First-principles data

Bi2 Ca1 O6 Pd1 (R3, no. 146), at the lattice parameters of SrPdBi2O6 | r2SCAN meta-GGA | lowest optical phonon at the zone centre (negative if imaginary): 64.50 cm⁻¹ | mean electronic relative permittivity: 6.455 | long-wavelength refractive index (mean over directions): 2.541
Br1 I1 Li4 O1 (I4mm, no. 107) | SevenNet-l3i5 (machine-learned potential) (remark: doubtful: it relaxed to a cell whose proportions differ from the given one's by over 8%) | bulk modulus: 11 GPa
I2 Nb1 O1 (C2, no. 5) | r²SCAN+D3(BJ) | highest zone-centre vibration of the computed cell: 474.8 cm⁻¹
As4 S5 (P21, no. 4) | r²SCAN+D3(BJ)-ATM | hole mass (harmonic mean over directions): 1.359 m_e
Al1 Na1 S1 Se2 (Cm, no. 8) | DFT (PBEsol) (remark: doubtful: it relaxed to a cell whose proportions differ from the given one's by over 8%) | formation energy: -0.66 eV/atom
Ni1 P3 Si2 (Imm2, no. 44), uniaxially strained by +1% along [100] | r2SCAN meta-GGA | lattice constant a: 3.543 Å | lattice constant b: 11.08 Å | lattice constant c: 5.267 Å | density: 3.338 g/cm³ | mean distance to the nearest neighbour: 2.209 Å | shortest distance from P to its first shell of neighbours: 2.176 Å [experimental value: Ni1 P3 Si2 (Imm2): a = 3.505, b = 11.071, c = 5.307 Å (X-ray diffraction, on the paper's own axes)]
RbKSb2F8 (C2) | AM05 | calculated band gap: 4.39 eV
Ca1 Ga2 O4 (Fd-3m, no. 227) | DFT-LDA | bulk modulus: 172 GPa
Ti3SnH (Pm-3m) | HSE06 hybrid DFT | density of states within about 0.2 eV of the Fermi level: 0.664 states/eV per atom
Te2 Tl1 Y1 (R3m, no. 160) | BLYP | volume: 38.5 Å³/atom
As3 Cd1 Ge1 In2 Sb1 (Cm, no. 8), uniaxially strained by -0.75% along [010] | DFT (PBEsol) | energy relative to the unstrained cell: 0.333 meV/atom | uniaxial stress, positive in tension: -0.479 GPa
Au1 Ni5 (Cmmm, no. 65) | PBEsol+SOC | magnetic moment: 0.45 μB/atom
Nb1 Ni1 Si1 (P4/nmm, no. 129) | PBEsol+DMFT | calculated band gap: 0.00 eV
KLaTi2O6 (P4/mmm) | DFT (PBEsol) | elastic constant C33: 353.1 GPa | elastic constant C44: 99.32 GPa | Poisson's ratio (Hill average): 0.264 | longitudinal speed of sound in a polycrystal: 8.004 km/s | transverse speed of sound in a polycrystal: 4.535 km/s | elastic Debye temperature: 659.9 K
Ba2 Bi3 (Immm, no. 71), under biaxial strain of -1% in the (001) plane | DFT (PBEsol) | lowest optical phonon at the zone centre (negative if imaginary): 35.53 cm⁻¹
Ba6 S3 Se1 Te2 (C2, no. 5) | PET-OMat-S (machine-learned potential) | lowest optical phonon at the zone centre (negative if imaginary): 48.13 cm⁻¹